First-principles data

orthorhombic CuSe3Br (Pmna) | r2SCAN | average volume per atom: 26.4 Å3/atom [experiment: volume 24.80 Å³/atom (diffraction)]
orthorhombic Ba2GdInSe5 (Cmc2_1) | BEEF-vdW | average volume per atom: 31.7 Å3/atom [experiment: volume 29.57 Å³/atom (153 K, diffraction)]
LaNi12B6 (Cmc21) | rev-vdW-DF2 | average volume per atom: 10.3 Å3/atom [experiment: volume 10.37 Å³/atom (diffraction)]
GaP | AM05 | average volume per atom: 20.2 Å3/atom [experiment: volume 20.24 Å³/atom (diffraction)]
hexagonal Fe2BP3O12 (P6_3/m) | BEEF-vdW | average volume per atom: 12.0 Å3/atom [experiment: volume 11.52 Å³/atom (293 K, diffraction)]
hexagonal Ni2Mo3O8 (P6_3mc) | optB86b-vdW | average volume per atom: 10.8 Å3/atom
Heusler Ni2NbGa (Fm-3m) | HSE06+D3 | average volume per atom: 12.5 Å3/atom
diaspore (AlO(OH)) (Pnma) | MS2 | average volume per atom: 7.4 Å3/atom [experiment: volume 7.38 Å³/atom (diffraction)]
tetragonal Sr3Cu2Sc2O5S2 (I4/mmm) | BLYP | average volume per atom: 16.4 Å3/atom [experiment: volume 15.42 Å³/atom (diffraction)]
tetragonal ZrAu2 (I4/mmm) | r2SCAN | average volume per atom: 18.8 Å3/atom
tetragonal Na3MoO4Cl (P4/nmm) | BEEF-vdW | average volume per atom: 17.4 Å3/atom [experiment: volume 16.66 Å³/atom (296 K, diffraction)]
α-GaF3 | LDA | average volume per atom: 10.9 Å3/atom [experiment: volume 11.77 Å³/atom (293 K, diffraction)]
tetragonal CuFeSe2 (P-42m) | r2SCAN | average volume per atom: 21.5 Å3/atom [experiment: CuFeSe2 (P-42c): volume 21.12 Å³/atom (diffraction)]
h-YMnO3 (P6_3cm) | PBE+D3 | average volume per atom: 12.3 Å3/atom [experiment: volume 12.49 Å³/atom (diffraction)]
hcp Hf (P63/mmc) | r2SCAN | average volume per atom: 22.2 Å3/atom [experiment: volume 22.35 Å³/atom (diffraction)]
MnWO4 (P2/c) | LDA | average volume per atom: 10.6 Å3/atom [experiment: volume 11.50 Å³/atom (diffraction)]
HgIn2S4 thiospinel | r2SCAN0 | average volume per atom: 22.9 Å3/atom [experiment: volume 22.57 Å³/atom (diffraction)]
antifluorite Rb2O (Fm-3m) | AM05 | average volume per atom: 25.9 Å3/atom [experiment: volume 25.52 Å³/atom (diffraction)]
alunite (KAl3(SO4)2(OH)6) | PBE | average volume per atom: 9.8 Å3/atom [experiment: volume 9.32 Å³/atom (diffraction)]
LaNiO2 (P4/mmm) | revPBE+D3 | average volume per atom: 12.9 Å3/atom
β-Na2S2 | MACE-MPA-0 (a learned potential that was trained on PBE), at its own relaxed structure and not DFT's | average volume per atom: 22.8 Å3/atom [experiment: Na2S2 (R-3m): volume 26.23 Å³/atom (diffraction)]
monoclinic NaCrSi2O6 (C2/c) | r2SCAN+D3 | average volume per atom: 10.4 Å3/atom [experiment: volume 10.46 Å³/atom (diffraction)]
zircon-type TmPO4 | HSE06 | average volume per atom: 11.5 Å3/atom [experiment: volume 11.62 Å³/atom (diffraction)]
NaH3Se2O6 (P21/c) | PBEsol | average volume per atom: 11.8 Å3/atom